formula; symmetry; theory; modulus of elasticity in shear [GPa]; E [GPa]; Poisson's ratio (μ); theoretical density [g/cm^3]; bulk modulus under hydrostatic loading [GPa]; elastic anisotropy (universal index); experiment
BiThTe; #129; r2SCAN+rVV10; 31.7; 83.1; 0.31; 10.1; 72.8; 1.0; -
Al6(BO3)5F3; #176; r2SCAN; 105; 260; 0.23; 3.29; 164; 0.18; density = 3.28 g/cm³ (jeremejevite, single crystal)
BaPt4Si4; #87; r2SCAN; 49.3; 132; 0.34; 10.3; 131; 0.76; -
ZrTiSb2; #4; r2SCAN; 57.7; 147; 0.27; 7.45; 109; 0.23; -
RhPCl2; P3m1; r2SCAN+rVV10; 19.7; 51.1; 0.30; 4.32; 36.4; 4.8; -
Sr7Ag2Au2; #44; r2SCAN; 10.1; 26.7; 0.32; 5.10; 24.1; 0.65; -
Al2Se5; #12; r2SCAN+rVV10; 15.1; 37.2; 0.23; 4.27; 19.6; 2.3; -
Ca2Au6Sb; #164; r2SCAN; 15.5; 43.8; 0.41; 11.7; 85.2; 5.9; -
WFe2Zn; #225; r2SCAN; 101; 255; 0.27; 11.6; 181; 1.0; -
C13H8BrClFNO; #2; r2SCAN+rVV10; 5.0; 13.1; 0.31; 1.86; 10.9; 7.3; -
CsCl-type cobalt monosilicide; -; r2SCAN; 92.3; 242; 0.31; 6.85; 216; 0.06; CoSi (P213): density = 6.56 g/cm³ (300 K), bulk modulus = 207 GPa
Ba3Sr4(BO3)3F5; #186; r2SCAN; 38.9; 99.6; 0.28; 4.88; 75.1; 0.08; density = 4.814 g/cm³ (calculated from X-ray cell, X-ray diffraction)
C12H18Cu4I4N4; #2; r2SCAN+rVV10; 9.2; 23.9; 0.30; 3.33; 18.3; 2.7; -
C12H32O22Yb2; #2; r2SCAN+rVV10; 10.8; 28.3; 0.31; 2.53; 23.3; 2.1; -
Mg4Rh2In5; #10; r2SCAN; 20.2; 54.3; 0.34; 6.40; 57.8; 1.0; -
V3O4F2; #7; r2SCAN+U; 84.0; 218; 0.30; 4.43; 178; 0.93; -
LaSc3Te6; #11; r2SCAN+rVV10; 26.2; 67.8; 0.29; 5.76; 53.9; 0.22; -
Mg2Rh3Ga; #164; r2SCAN; 82.8; 211; 0.28; 8.36; 157; 0.07; -
BaZnMnF6; #149; r2SCAN+U; 19.8; 53.8; 0.36; 4.26; 61.8; 1.7; -
AgP3O9; #20; r2SCAN; 30.1; 77.3; 0.28; 3.60; 59.4; 1.9; -
Mn5Co6Sb; #71; r2SCAN; 113; 285; 0.26; 8.59; 196; 0.46; -
AgHgI2; P-1; r2SCAN+rVV10; 5.9; 15.8; 0.35; 6.91; 15.5; 3.5; -
Sr4CaMg; #123; r2SCAN; 6.4; 16.8; 0.31; 2.40; 14.6; 4.7; -
LaMg10Zn2; #69; r2SCAN; 33.4; 80.3; 0.20; 2.95; 44.8; 0.19; -
SrY3Ag4; #123; r2SCAN; 24.6; 65.0; 0.32; 6.54; 59.4; 0.07; -
Pt4CuZn5; #123; r2SCAN; 60.9; 164; 0.35; 14; 178; 1.8; -
La2NiPd; #11; r2SCAN; 14.1; 39.4; 0.40; 7.60; 64.5; 1.3; -
ZnPdPt2O6; #65; r2SCAN; 60.1; 165; 0.37; 9.80; 216; 5.4; -
ScPt2; #141; r2SCAN; 83.0; 217; 0.31; 14.8; 188; 0.21; -
ZrV2Al5; I4/mmm; r2SCAN; 78.4; 187; 0.20; 4.33; 103; 1.2; -
ScFe6P4; #187; r2SCAN; 103; 245; 0.19; 6.36; 132; 0.01; -
K4PbF6; #167; r2SCAN; 7.7; 20.9; 0.37; 3.74; 25.3; 5.5; -